* GeSn2N4 [P21/m]: LDA calculated direct band gap 0.594 eV
* tetragonal RuNiCu$_{3}$ [I4mm], biaxially strained by -1.6% in the (110) plane: r2SCAN calculated energy band gap 0.0 eV
* CaF2 [Fm-3m]: PBE+D4 V/N 14 Å³ per atom; vs lab value: volume = 13.58 Å³/atom (diffraction)
* monoclinic SbFeO$_{2}$F$_{2}$ [C2/c], 8 GPa: SCAN largest atomic spin magnetic moment 4.128 μ_B
* zinc-blende GaN [F-43m], +1.5% biaxial strain in the (001) plane, other dimensions held: MACE-MPA-0 (machine-learned potential) strain energy 5.520 meV atom⁻¹, average in-plane stress (tensile positive) 4.943 GPa
* In8Te2Se3S3 [Pm], +0.5% biaxial strain in the (001) plane: PBE+D3(BJ) a-axis lattice constant 7.004 Å, cell length b 4.061 Å, lattice parameter c 16.71 Å, crystallographic density D$_{x}$ 5.265 g/cm^3, mean NN distance 2.618 Å, shortest S–X distance (X in the first shell) 2.533 Å
* rhombohedral rubidium germanium iodide [R3m], biaxially strained by -3% in the (10$\bar{1}$0) plane: PET-MAD-S 1.6 (machine-learned potential) V/N 42 Å³ per atom; vs lab value: unstrained RbGeI3 (Pm-3m): volume = 43.07 Å³/atom (diffraction)
* Mo2SSe3 [P3m1], +1.5% biaxial strain in the (0001) plane, other dimensions held: PBE+D3(BJ) (remark: without LO-TO splitting) highest-frequency Γ mode without LO–TO splitting 425 1/cm